Calculated properties

Cd6Zn (R-3)
functional: DFT-HSE06
remark: without LO-TO splitting
highest zone-center phonon: 147 cm-1

Al₈AsPS₄ (Amm2)
functional: MACE-MPA-0 (machine-learned potential)
remark: without LO-TO splitting
highest zone-center phonon: 400 cm-1

CoCuAl₂ (P4/mmm), with the lattice vectors of RuCuAl₂
functional: BEEF-vdW
remark: without LO-TO splitting
highest zone-center phonon: 366 cm-1

Nb3V5Ni (Imm2)
functional: PET-OMat-S (machine-learned potential)
remark: without LO-TO splitting
highest zone-center phonon: 256 cm-1

C₁₇H₁₃F₃O₅S (P1̄)
functional: rVV10
remark: without LO-TO splitting
highest zone-center phonon: 3149 cm-1

Na₂H₄ScO₄Cl (P4/nmm)
functional: DFT-PBEsol
remark: without LO-TO splitting
highest zone-center phonon: 3497 cm-1

AlB2-type VB₂ (P6/mmm), -2.4% biaxial strain parallel to (0001), zero out-of-plane strain
functional: DFT (LDA)
remark: without LO-TO splitting
highest zone-center phonon: 1047 cm-1

LiIrS₂ (P3̄m1)
functional: MACE-MPA-0+D3(BJ) (machine-learned potential)
remark: without LO-TO splitting
highest zone-center phonon: 332 cm-1

BaLaFe₂O₅ (P4/mmm)
functional: SevenNet-0 (machine-learned potential)
remark: without LO-TO splitting
highest zone-center phonon: 429 cm-1

Ba₄Co (Pm3̄m)
functional: DFT-HSE06
remark: without LO-TO splitting
highest zone-center phonon: 98 cm-1

Ba₄BiI₅ (Immm)
functional: PET-OMAD-S (machine-learned potential)
remark: without LO-TO splitting
highest zone-center phonon: 111 cm-1

Ga₃Sn₂ (R3̄m)
functional: DFT-PBEsol
remark: without LO-TO splitting
highest zone-center phonon: 170 cm-1

TaVN (P4/nmm)
functional: MACE-MPA-0 (machine-learned potential)
remark: without LO-TO splitting
highest zone-center phonon: 478 cm-1

NiCo₆Ge (P6̄m2)
functional: DFT-r2SCAN
remark: without LO-TO splitting
highest zone-center phonon: 294 cm-1

C₃H₆N₈O (P2₁/c)
functional: PET-OMat-S+D3(BJ) (machine-learned potential)
remark: without LO-TO splitting
highest zone-center phonon: 3268 cm-1

A15 V3Pb (Pm-3n)
functional: DFT-PBEsol
remark: without LO-TO splitting
highest zone-center phonon: 241 cm-1

Cs2SnF2Br4 (C2/m)
functional: SevenNet-0+D3(BJ) (machine-learned potential)
remark: without LO-TO splitting
highest zone-center phonon: 445 cm-1

PtFePdNi (P2/m)
functional: DFT-r2SCAN
remark: without LO-TO splitting
highest zone-center phonon: 257 cm-1

MgNiGa₅ (P4/mmm)
functional: SevenNet-0 (machine-learned potential)
remark: without LO-TO splitting
highest zone-center phonon: 227 cm-1

NaCu₂LaP₂ (P3̄m1)
functional: PET-OMAD-S (machine-learned potential)
remark: without LO-TO splitting
highest zone-center phonon: 282 cm-1

TiNi₄ (R3̄m)
functional: DFT-PBEsol
remark: without LO-TO splitting
highest zone-center phonon: 298 cm-1

LaRhP (P6₃/mmc)
functional: DFT-PBEsol
remark: without LO-TO splitting
highest zone-center phonon: 332 cm-1

SrPtO₃ (P6₃22)
functional: r²SCAN+D3(BJ)
remark: without LO-TO splitting
highest zone-center phonon: 636 cm-1

W₂PtAl₃ (R3̄m)
functional: EAM (force field)
remark: doubtful: it relaxed to a cell whose proportions differ from the given one's by over 8%; without LO-TO splitting
highest zone-center phonon: 451 cm-1

BeIn₅O₈ (F4̄3m)
functional: MACE-MPA-0 (machine-learned potential)
remark: without LO-TO splitting
highest zone-center phonon: 559 cm-1

Sn₄N₂TeSe (P6̄m2)
functional: PET-MAD-S 1.6 (machine-learned potential)
remark: without LO-TO splitting
highest zone-center phonon: 237 cm-1

Sr₂UMgO₆ (Fm3̄m)
functional: DFT-r2SCAN
remark: without LO-TO splitting
highest zone-center phonon: 805 cm-1

Ru₈Ni (I4/mmm)
functional: DFT-PBEsol
remark: without LO-TO splitting
highest zone-center phonon: 254 cm-1

Ni₆AgAl₂ (Fmmm)
functional: PET-OMat-S (machine-learned potential)
remark: without LO-TO splitting
highest zone-center phonon: 341 cm-1

TiCoAgAl (I4̄m2)
functional: vdW-DF-cx
remark: without LO-TO splitting
highest zone-center phonon: 353 cm-1

BaTiS₃ (P3m1)
functional: DFT-PBEsol
remark: without LO-TO splitting
highest zone-center phonon: 406 cm-1
lab value: BaTiS3 (hexagonal room-temperature phase, P63cm): highest zone-centre phonon 385 cm⁻¹ (300 K, polarized Raman)

Nb₅Pb (Cmmm)
functional: DFT-PBEsol
remark: without LO-TO splitting
highest zone-center phonon: 236 cm-1